Calculated properties

monoclinic In4AlGaAs6 (Cm) | DFT-PBEsol | ΔH_f -0.25 eV per atom
monoclinic ordered Hf0.25Ti0.75N (C2/m) | DFT-PBE | ΔH_f -1.73 eV per atom
monoclinic Ge2Bi2S5 (Cm) | DFT-PBEsol | ΔH_f -0.30 eV per atom
MoSeS (C2/m) | DFT (LDA) (remark: doubtful: it includes the strain energy of another functional's geometry) | ΔH_f -0.90 eV per atom
tetragonal TeO2 (P4_32_12) | MACE-MPA-0 (machine-learned potential) | ΔH_f -1.21 eV per atom; vs observed: formation enthalpy -77.75 kcal/mol (298 K)
rhombohedral ordered Mg0.5Zn0.5TiO3 (R3) | DFT (LDA) (remark: doubtful: it includes the strain energy of another functional's geometry) | ΔH_f -3.01 eV per atom
orthorhombic Ca2PbO4 (Pbam) | MS2 (remark: doubtful: it includes the strain energy of another functional's geometry) | ΔH_f -2.34 eV per atom
monoclinic Pt2Ni2Pd (Cm) | PET-OMat-S (machine-learned potential) | ΔH_f -0.04 eV per atom
rutile SnO2 | DFT-PBEsol | ΔH_f -1.77 eV per atom; vs observed: formation enthalpy -138.8 kcal/mol (rutile)
Hg2SeTe (Pmc21) | PET-OMat-S (machine-learned potential) | ΔH_f -0.17 eV per atom
monoclinic Ba2Mg3HfZrCo2 (Pm) | DFT-PBE | ΔH_f 0.12 eV per atom
orthorhombic TiTaSi4 (Amm2) | PET-OMAD-S (machine-learned potential) | ΔH_f -0.55 eV per atom
orthorhombic CoNiGeSi (Pmc2_1) | PET-OMat-S (machine-learned potential) | ΔH_f -0.37 eV per atom
TaWN2 (Pmc21) | DFT-PBE | ΔH_f -0.62 eV per atom
monoclinic Mg5ZnO6 (C2/m) | DFT-PBE (remark: doubtful: it includes the strain energy of another functional's geometry) | ΔH_f -2.43 eV per atom
orthorhombic HfSiO4 (Pmn2_1) | MACE-MPA-0+D3(BJ) (machine-learned potential) | ΔH_f -3.19 eV per atom; vs observed: HfSiO4 (I41/amd): formation enthalpy -2050 kJ/mol (powder, 298 K, drop solution calorimetry)
monoclinic Hf4Nb2C3N3 (Pm) | r2SCAN+rVV10 (remark: doubtful: it includes the strain energy of another functional's geometry) | ΔH_f -1.48 eV per atom
cubic RhTe2 (Pa-3) | MACE-MPA-0 (machine-learned potential) | ΔH_f -0.45 eV per atom
SbNbS4 (P2/m) | PBE+D3(BJ) | ΔH_f -0.71 eV per atom
monoclinic Sc2InN3 (C2/m) | DFT-PBEsol | ΔH_f -1.31 eV per atom
GeCSi10 (Cm) | SCAN (remark: doubtful: it includes the strain energy of another functional's geometry) | ΔH_f 0.17 eV per atom
orthorhombic HfSnSi2O8 (Immm) | MACE-MPA-0+D3(BJ) (machine-learned potential) | ΔH_f -2.74 eV per atom
rhombohedral InGaO3 (R3c) | DFT (LDA) (remark: doubtful: it includes the strain energy of another functional's geometry) | ΔH_f -2.01 eV per atom
cubic TaMo3 (Fm-3m) | PET-MAD-S 1.6 (machine-learned potential) | ΔH_f -0.11 eV per atom
monoclinic TeSe5 (C2) | DFT-PBE | ΔH_f 0.00 eV per atom
tetragonal ordered CdS0.4Se0.4Te0.2 (I-4m2) | SevenNet-0 (machine-learned potential) | ΔH_f -0.59 eV per atom
rhombohedral SnBiSbTe4 (R3m) | PET-OMat-S (machine-learned potential) (remark: doubtful: it includes the strain energy of another functional's geometry) | ΔH_f -0.21 eV per atom
monoclinic TiSnS2Se2 (Pm) | PBE+D3(BJ) | ΔH_f -0.78 eV per atom
rhombohedral SrPtZnGa (R3m) | r2SCAN+SOC (remark: doubtful: it includes the strain energy of another functional's geometry) | ΔH_f -0.68 eV per atom
rhombohedral ordered Ga0.5Al0.5Sb (R3m) | AM05 (remark: doubtful: it includes the strain energy of another functional's geometry) | ΔH_f -0.12 eV per atom
tetragonal ordered Si0.5Ge0.5O2 (I4_1md) | DFT-PBE (remark: doubtful: it includes the strain energy of another functional's geometry) | ΔH_f -1.98 eV per atom
monoclinic Ti4Ni4Ge2PtSi (Pm) | DFT-r2SCAN (remark: doubtful: it includes the strain energy of another functional's geometry) | ΔH_f -0.68 eV per atom